MnPdGe (P-62m); DFT (r2SCAN); volume 15.4 Å³/atom; vs experimental value: volume 15.17 Å³/atom (diffraction)
Ag2CuV2F14 (P21); r²SCAN+U+rVV10; volume 12.6 Å³/atom